{"compound": "ZrCr₄Se₈", "space_group": "P-3m1", "system": "FM spin arrangement", "method": "vdW-DF2", "net magnetization [μ_B/atom]": 0.8}
{"compound": "Ir₂CrGe", "space_group": "Fm-3m", "method": "LDA (VWN)", "net magnetization [μ_B/atom]": 1.0}
{"compound": "UIr3B2", "space_group": "P6/mmm", "method": "r2SCAN", "net magnetization [μ_B/atom]": 0.3}
{"compound": "Ni₂VS₆", "space_group": "C2/m", "method": "HSE06", "net magnetization [μ_B/atom]": 0.1}
{"compound": "Mn4N", "space_group": "Pm-3m", "system": "+1.6% uniaxial strain along [111]", "experiment": "unstrained Mn4N (Pm-3m): saturation moment per atom = 0.2 μB", "method": "HSE06", "net magnetization [μ_B/atom]": 3.1}
{"compound": "Heusler GaCo₂Ti", "experiment": "saturation moment per atom = 0.1875 μB", "method": "GAM", "net magnetization [μ_B/atom]": 0.3}
{"compound": "MnPtNiSn", "space_group": "F-43m", "system": "at 4 GPa", "method": "r2SCAN", "net magnetization [μ_B/atom]": 1.1}
{"compound": "MnRhCoGe", "space_group": "F-43m", "system": "+1% uniaxial strain along [111]", "experiment": "MnRhCoGe (LiMgPdSn-type (Y-type) cubic Heusler, F-43m): saturation moment per atom = 1.225 μB (5 K, vibrating sample magnetometry up to 50 kOe)", "method": "r2SCAN", "net magnetization [μ_B/atom]": 1.3}
{"compound": "Sn₆CoMn₅", "space_group": "Immm", "method": "HSE06", "net magnetization [μ_B/atom]": 1.7}
{"compound": "SnNi₃", "space_group": "Pm-3m", "system": "keeping the Ni₃Fe lattice", "method": "PBEsol", "net magnetization [μ_B/atom]": 0.0}
{"compound": "quaternary Heusler GaCoFeMn", "experiment": "saturation moment per atom = 0.8025 μB (5 K, SQUID magnetometry)", "method": "PBEsol", "net magnetization [μ_B/atom]": 0.8}
{"compound": "Ni₆PdPt₂Fe₃", "space_group": "Pmm2", "method": "TM", "net magnetization [μ_B/atom]": 1.2}
{"compound": "BiFeO₄", "space_group": "I4₁/a", "system": "6 GPa", "method": "TASK", "net magnetization [μ_B/atom]": 0.5}
{"compound": "RhMn", "space_group": "Pm-3m", "method": "HSE06", "net magnetization [μ_B/atom]": 2.4}
{"compound": "NiCoFe₂", "space_group": "P4/mmm", "method": "LDA (VWN)", "net magnetization [μ_B/atom]": 1.9}
{"compound": "Ni₄Pd₃Pt", "space_group": "I4/mmm", "method": "LDA", "net magnetization [μ_B/atom]": 0.5}
{"compound": "C₆H₁₅Cl₃CuN₂O", "space_group": "Pna2₁", "system": "0.5 GPa", "method": "B1WC", "net magnetization [μ_B/atom]": 0.0}
{"compound": "NiPd₂Cr", "space_group": "I-4m2", "method": "TASK", "net magnetization [μ_B/atom]": 0.2}
{"compound": "FeCoSn", "space_group": "P3m1", "experiment": "FeCoSn (P63/mmc): saturation moment per atom = 0.98 μB (polycrystal, 5 K, SQUID magnetometry)", "method": "SOGGA11", "net magnetization [μ_B/atom]": 1.0}
{"compound": "WMnC₂", "space_group": "P6₃/mmc", "system": "keeping the MnWN₂ lattice", "method": "PBEsol+SOC", "net magnetization [μ_B/atom]": 0.1}
{"compound": "Al₈IrNiFe₆", "space_group": "I4/mmm", "method": "BEEF-vdW", "remark": "doubtful", "net magnetization [μ_B/atom]": 0.2}
{"compound": "Co2Pt3Ni3", "space_group": "Pm", "method": "r2SCAN", "net magnetization [μ_B/atom]": 0.9}
{"compound": "Ag₃RhTiHf", "space_group": "P4mm", "method": "v2-sregTM", "net magnetization [μ_B/atom]": 0.1}
{"compound": "VTiMnO₄", "space_group": "Cm", "method": "r2SCAN", "remark": "not the ground state", "net magnetization [μ_B/atom]": 1.0}
{"compound": "Ir₃Pd₃PtFe", "space_group": "Pmm2", "system": "magnetic ordering: 120° spiral", "method": "PBEsol", "net magnetization [μ_B/atom]": 0.0}
{"compound": "CrMo₅N₆", "space_group": "C2/m", "method": "optB86b-vdW", "net magnetization [μ_B/atom]": 0.3}
{"compound": "ordered ReO3-type ZrFeF₆", "method": "HSE06", "net magnetization [μ_B/atom]": 0.5}
{"compound": "FeB-type MnB", "space_group": "Pnma", "system": "(010) in-plane biaxial strain of +1.5%", "experiment": "unstrained MnB (Pnma): saturation moment per atom = 0.96 μB (extrapolated to 0 K)", "method": "PBEsol", "net magnetization [μ_B/atom]": 0.9}
{"compound": "FeYI", "space_group": "P-3m1", "method": "rev-vdW-DF2", "net magnetization [μ_B/atom]": 0.3}
{"compound": "CrN", "space_group": "I4/mmm", "system": "-3% uniaxial strain parallel to [100]", "method": "r2SCAN", "net magnetization [μ_B/atom]": 0.0}
{"compound": "HfVS₂Se₂", "space_group": "P-3m1", "method": "PBEsol", "net magnetization [μ_B/atom]": 0.2}
{"compound": "Fe6Co", "space_group": "R-3m", "system": "at 1.5 GPa", "method": "r2SCAN", "net magnetization [μ_B/atom]": 2.5}